Computed values

According to HSE06, Cu3GeN (Pm-3m) has a cell volume per atom of 12.6 Å3/atom.
According to MN15, Bi2CaHfO6 (R3) has a cell volume per atom of 14.6 Å3/atom.
According to rVV10, GaIn2SbTe6 (Pm) has a cell volume per atom of 31.8 Å3/atom.
According to PBEsol, AcTe2Tl (R-3m) has a cell volume per atom of 38.4 Å3/atom.
At the TM level, Al2Co3Ga (P-3m1) shows a cell volume per atom of 11.3 Å3/atom.
According to r²SCAN-L, Re3Ti5 (P4/mmm) has a cell volume per atom of 15.8 Å3/atom.
At the r²SCAN level, Y4RuZn3 (P4/mmm) shows a cell volume per atom of 21.8 Å3/atom.
According to PBEsol, ordered Sr0.75Ca0.25Cl2 (I4/mmm) has a cell volume per atom of 26.7 Å3/atom.
At the HISS level, Ag3Te4V (P-43m) ((110) in-plane biaxial strain of -2%) shows a cell volume per atom of 33.8 Å3/atom.
At the PBEsol level, SrCoSi (P4/nmm) shows a cell volume per atom of 21.9 Å3/atom.
According to HSE06, Mg2S3Te2Zn3 (R3m) (+1% [1-100] uniaxial strain) has a cell volume per atom of 24.7 Å3/atom.
At the PBEsol level, Cu3V (Pm-3m) shows a cell volume per atom of 12.3 Å3/atom.
At the PBEsol level, N4V3W (Cmm2) shows a cell volume per atom of 8.8 Å3/atom.
At the PBEsol level, AgCuSe4SiZn (I-4) shows a cell volume per atom of 22.1 Å3/atom.
According to optB86b-vdW, Be2Ge2P3Sb (C2) has a cell volume per atom of 19.3 Å3/atom.
According to MACE-MPA-0 (machine-learned potential), C2CuY (Amm2) has a cell volume per atom of 12.5 Å3/atom.
According to PET-OMat-S (machine-learned potential), BPd2 (Pnnm) (-1% [001] uniaxial strain) has a cell volume per atom of 12.9 Å3/atom. Experiment gives unstrained BPd2 (Pnnm) a volume of 12.47 Å³/atom (diffraction).
At the r²SCAN level, Ag2NiO4Pd (P2/m) ((001) in-plane biaxial strain of +2%) shows a cell volume per atom of 12.8 Å3/atom.
According to rigid-ion Morse (force field), GeO4Zn2 (Pbam) has a cell volume per atom of 9.7 Å3/atom. As measured, GeO4Zn2 (R-3) has a volume of 13.41 Å³/atom (diffraction).
At the SevenNet-l3i5 (machine-learned potential) level, LiS2Y (I4_1/amd) ((001) in-plane biaxial strain of +1.6%) shows a cell volume per atom of 21.1 Å3/atom.
According to MACE-MPA-0 (machine-learned potential), CdPt4Sc2Zn (Cmmm) has a cell volume per atom of 16.8 Å3/atom.
At the r²SCAN level, AsKNa2 (Fm-3m) shows a cell volume per atom of 24.5 Å3/atom.
According to MACE-MPA-0 (machine-learned potential), GaHLi (R-3m) has a cell volume per atom of 13.7 Å3/atom.
According to PBEsol, Sc2InAlN4 (P3m1) (at 8 GPa) has a cell volume per atom of 12.3 Å3/atom.
According to r²SCAN, PtPd5As (P4/mmm) has a cell volume per atom of 15.6 Å3/atom.
According to PBEsol, CaNaSb (F-43m) has a cell volume per atom of 32.5 Å3/atom.
At the PBEsol level, Nb4AlC2As (P-6m2) shows a cell volume per atom of 14.2 Å3/atom.
At the PBEsol level, BaCu2Al (R-3m) (+1.5% uniaxial strain along [0001]) shows a cell volume per atom of 22.5 Å3/atom.
At the PBEsol level, Co2GaSc3 (P4/mmm) (-2.4% [001] uniaxial strain) shows a cell volume per atom of 15.7 Å3/atom.
According to vdW-DF3-opt1, BS (Fmm2) has a cell volume per atom of 13.8 Å3/atom.
At the mBEEF level, InTi (P4/mmm) shows a cell volume per atom of 18.8 Å3/atom.
According to r²SCAN+D3(BJ), Al2O6SnZn (P-3m1) has a cell volume per atom of 11.1 Å3/atom.